Simulation summary

| Compound | Space group | Case | Functional | Volume [Å³ per atom] | observed |
|---|---|---|---|---|---|
| Ga2AlAs3 | P3m1 | - | DFT (PBE) | 23.7 | - |
| zirconium(IV) silicate | Pmma | - | SevenNet-0 (machine-learned potential) | 23.7 | ZrSiO4 (I41/amd): volume = 10.88 Å³/atom (diffraction) |
| Pb2ZrNbO6 | P4mm | - | SevenNet-l3i5 (machine-learned potential) | 14.6 | - |
| NiAs-type molybdenum mononitride | - | - | DFT (PBE) | 10.0 | MoN (P63mc): volume = 10.01 Å³/atom (diffraction) |
| NaYS2 | R-3m | - | DFT (PBEsol) | 22.1 | volume = 22.49 Å³/atom (302 K, diffraction) |
| Sn7Si9 | R3m | biaxial ε∥ = -1.5%, (0001) plane | SevenNet-l3i5 (machine-learned potential) | 26.3 | - |
| Ba3CoRhO6 | C2/c | - | PBE+U | 15.5 | - |
| TiNb5C3N3 | Cm | -1.6% biaxial strain in the (010) plane | DFT (PBE) | 10.7 | - |
| Ni4GeSi3 | Pm | - | PET-OMat-S (machine-learned potential) | 12.5 | - |
| GeHf3O8 | Pmmm | - | DFT (PBE) | 12.1 | - |
| CdAl3 | P-6m2 | - | DFT (r2SCAN) | 17.6 | - |
| niobium(IV) oxide | Pbca | - | DFT (PBE) | 11.0 | NbO2 (I41/a): volume = 11.59 Å³/atom (diffraction) |
| BaSnS3 | R3m | - | DFT (PBE) | 26.6 | - |
| Ca2SbPO6 | Fm-3m | under an applied pressure of 4 GPa | MACE-MPA-0 (machine-learned potential) | 12.0 | - |
| Mo4S5Se3 | Pm | ordering with Pm symmetry, 50% of pairs unlike | DFT (LDA) | 18.0 | - |
| Cs3ZnCl5 | I4/mcm | +1.5% axial strain in the [100] direction | SevenNet-l3i5 (machine-learned potential) | 36.7 | unstrained Cs3ZnCl5 (I4/mcm): volume = 34.39 Å³/atom (292 K, diffraction) |
| PtPd4 | R-3m | +1% axial strain in the [0001] direction | EAM (force field) | 14.7 | - |
| Ca3SiS | P3m1 | - | DFT (r2SCAN) | 28.4 | - |
| LaMnAl2 | P4/mmm | - | MACE-MPA-0 (machine-learned potential) | 19.2 | - |
| TaMo | Pm-3m | biaxial ε∥ = +0.5%, (111) plane | revPBE | 17.1 | - |
| SnSiO4 | I41/a | - | optB88-vdW | 10.3 | - |
| HfZrTiN3 | C2/m | biaxial ε∥ = +0.5%, (001) plane | DFT (r2SCAN) | 11.2 | - |
| HfWO5 | Pm | biaxial ε∥ = +1%, (001) plane | PET-OMAD-S (machine-learned potential) | 13.8 | - |
| Sn2Ge5Te7 | C2/m | - | DFT (PBEsol) | 27.1 | - |
| rock-salt HfN | Fm-3m | at 10 GPa | DFT (LDA) | 10.8 | HfN (Fm-3m) at ambient pressure: volume = 11.53 Å³/atom (diffraction) |
| chalcopyrite silver selenogallate | - | biaxial ε∥ = +3%, (001) plane | DFT (PBEsol) | 24.8 | unstrained AgGaSe2 (I-42d): volume = 24.42 Å³/atom (diffraction) |
| In2Ga3As5 | R3m | - | DFT (PBE) | 26.1 | - |
| cuprite red copper oxide | - | - | DFT (LDA) | 12.2 | volume = 12.96 Å³/atom (diffraction) |
| rock-salt lanthanum monoantimonide | - | under an applied pressure of 0.5 GPa | DFT (PBE) | 34.8 | LaSb (Fm-3m) at ambient pressure: volume = 34.17 Å³/atom (diffraction) |
| BaCaMg4Bi4 | P2/m | - | PET-OMat-S (machine-learned potential) | 33.1 | - |
| CdZnSe2 | P-4m2 | - | DFT (PBEsol) | 25.2 | - |
| cubic tripotassium bismuthide | - | -1% axial strain in the [110] direction | DFT (PBEsol) | 38.9 | unstrained K3Bi (P63/mmc): volume = 45.17 Å³/atom (diffraction) |